First-principles data

formula  space group  case  functional  remark  volume [Å³ per atom]  observed
MgZn5O6  Cm  -2% uniaxial strain along [100]  GGA-PBEsol  -  12  -
bcc cesium  -  -  GGA-PBE  -  117  volume 111.66 Å³/atom (78 K, diffraction)
ordered Hf0.5Zr0.5O2  Pmmn, #59  -1.6% uniaxial deformation along [100]  SevenNet-l3i5 (machine-learned potential)  -  11  -
Zn3WN4  Pmc21, #26  -  GGA-PBEsol  -  12  -
TaW  R-3m, #166  -  LDA  -  17  -
MnRhGe  P-62m, #189  -  GGA-PBEsol  -  14  MnRhGe (Ima2): volume 14.71 Å³/atom (diffraction)
TiW  Pm-3m  -  GGA-PBEsol  -  16  -
Sn4S2SeTe  C2/m  -0.5% biaxial strain in the (100) plane  r²SCAN  -  27  -
PdNi6  Immm, #71  +0.8% biaxial strain parallel to (010)  MEAM (force field)  -  12  -
NbC (niobium carbide)  P-6m2, #187  -  GGA-PBE  -  12  NbC (Fm-3m): volume 11.16 Å³/atom (diffraction)
Co3PtSi4  R3  -  GFN1-xTB (tight binding)  -  13  -
SiGe  P3m1  -  r²SCAN  -  21  -
Hg3SO6  P3121, #152  -  PET-OMat-S+D3(BJ) (machine-learned potential)  -  15  Hg3SO6 (P31): volume 14.37 Å³/atom (diffraction)
SiC (silicon carbide)  P3m1, #156  -1.2% biaxial strain parallel to (10-10)  GFN1-xTB (tight binding)  -  11  unstrained SiC (R3m): volume 10.35 Å³/atom (diffraction)
ordered Hf0.2Ti0.8N  I4/m, #87  -3% biaxial strain parallel to (100)  PET-OMat-S (machine-learned potential)  -  10  -
Ag5In3Sb4  Pmm2  -  MACE-MPA-0 (machine-learned potential)  -  24  -
InGaPAs  P3m1  -  PW91  -  25  -
PdTeSe  P21/c  -0.8% uniaxial strain along [001]  GGA-PBEsol  doubtful: this method may have relaxed the cell to another structure than the given one  22  -
Ge4Se3Te  Pm  -1.2% biaxial strain in the (001) plane  rev-vdW-DF2  -  24  -
NaLiSi2  Imm2  -  GGA-PBE  -  27  -
CaCdC2O6  R-3, #148  +1.5% biaxial strain parallel to (10-10)  PET-OMat-S (machine-learned potential)  -  13  -
AlB5P6  P-6m2, #187  -  GFN1-xTB (tight binding)  -  18  -
chalcopyrite AgInSe2  I-42d  +1% biaxial strain in the (001) plane  PET-OMat-S (machine-learned potential)  -  29  unstrained AgInSe2 (I-42d): volume 27.00 Å³/atom (diffraction)
MnCoB2  I-4m2, #119  -  GGA-PBEsol  -  8  -
TlP (thallium phosphide)  Pm-3m, #221  -  GGA-PBEsol  -  21  -
ordered Sc0.6In0.2Al0.2N  I4mm, #107  +3% biaxial strain parallel to (110)  GGA-PBEsol  -  11  -
PbRu2SnO6  P4/mmm  -  MACE-MPA-0 (machine-learned potential)  -  13  -
tetragonal BaTiO3  P4mm  -  MACE-MPA-0 (machine-learned potential)  -  13  volume 12.85 Å³/atom (diffraction)
Co3NiSi8  C2/m, #12  -3.6% uniaxial deformation along [001]  r²SCAN+rVV10  -  12  -
Co4GeTi  P-6m2, #187  at a pressure of 5 GPa  GGA-PBE  -  11  -
Re2MoO9  P4/mmm  +3% biaxial strain in the (110) plane  PET-OMat-S (machine-learned potential)  -  14  -
CaPbNb2O6  P4/mmm  -  SevenNet-0 (machine-learned potential)  -  13  -